DFT results

## anatase-type tantalum oxide nitride
r²SCAN+rVV10 results
average volume per atom: 13.0 Å3/atom
measured: TaON (P21/c): volume 10.76 Å³/atom (diffraction)

## monoclinic CaBiSc3Te4 (P2/m, monoclinic)
r2SCAN results
average volume per atom: 30.8 Å3/atom